BeCu2SiC2 [P-6m2]; rev-vdW-DF2; calculated band gap 0.00 eV
purple plague (AuAl2), +1.6% axial strain in the [001] direction; DFT (PBEsol); calculated band gap 0.00 eV [lab value: unstrained AuAl2 (Fm-3m): band gap = 0 eV (a metal, no gap)]
ordered Cd0.5Zn0.5O [P3m1, #156], at 10 GPa; DFT (PBEsol); lattice constant a 3.265 Å; lattice constant c 16.74 Å; density 6.762 g/cm³; mean distance to the nearest neighbour 1.998 Å; shortest distance from Zn to its first shell of neighbours 1.894 Å; longest distance from Zn to its first shell of neighbours 1.972 Å
vacancy-ordered double perovskite rubidium hexabromostannate, at 1 GPa; DFT (PBEsol); volume 31.3 Å³ per atom
BaO9Sr2Ti3 [P4/mmm, #123], -0.8% biaxial strain parallel to (001); optB88-vdW; calculated smallest direct gap 2.094 eV
rutile germania; r2SCAN meta-GGA; calculated smallest direct gap 2.480 eV [lab value: band gap = 4.68 eV (rutile, 10 K, optical absorption)]
In4Al2P3Sb3 [P3m1], +1.5% uniaxial strain along [0001]; DFT (PBEsol); lattice constant a 4.284 Å; lattice constant c 21.40 Å; density 4.742 g/cm³; mean distance to the nearest neighbour 2.575 Å; shortest distance from P to its first shell of neighbours 2.375 Å; longest distance from P to its first shell of neighbours 2.605 Å
CuGaO2 (copper gallium oxide) [P3m1, #156]; DFT (PBEsol); energy of formation -1.10 eV per atom
Co3RhSi4 [R3, #146], +2.4% biaxial strain parallel to (0001); MACE-MPA-0 (machine-learned potential); volume 11.8 Å³ per atom
InN5Sc2Y2 [I4/mmm, #139], -2.4% biaxial strain parallel to (001); rSCAN; calculated smallest direct gap 0.564 eV
B6N5P [R3, #146], -2.4% biaxial strain parallel to (0001); DFT (PBEsol) (remark: without LO-TO splitting); top optical phonon 1144 cm⁻¹
zinc-blende indium(III) phosphide [F-43m, #216]; DFT-LDA; density 4.881 g/cm³; mean distance to the nearest neighbour 2.525 Å; lattice constant a 5.832 Å; mean distance from the In site to its 4 nearest neighbours 2.525 Å [lab value: density = 4.79 g/cm³ (300 K), a = 5.869 Å (sphalerite, 298 K)]
Si4TaTi3 [Pmmm, #47]; PET-OMAD-S (machine-learned potential) (remark: without LO-TO splitting); top optical phonon 394 cm⁻¹
N4Nb2TaV [P-6m2, #187], P-6m2 ordering, 9% unlike pairs; PET-OMat-S (machine-learned potential); energy of formation -1.14 eV per atom
ordered Sc0.5In0.5N [R-3m, #166], +1.2% biaxial strain parallel to (0001); PET-OMat-S (machine-learned potential); lowest optical phonon at the zone centre (negative if imaginary) 129.8 cm⁻¹
NbO6Pb2Zr [P4mm, #99]; r2SCAN meta-GGA; lattice constant a 5.802 Å; lattice constant c 4.225 Å; density 8.109 g/cm³; mean distance to the nearest neighbour 2.090 Å; shortest distance from Pb to its first shell of neighbours 2.546 Å; longest distance from Pb to its first shell of neighbours 2.546 Å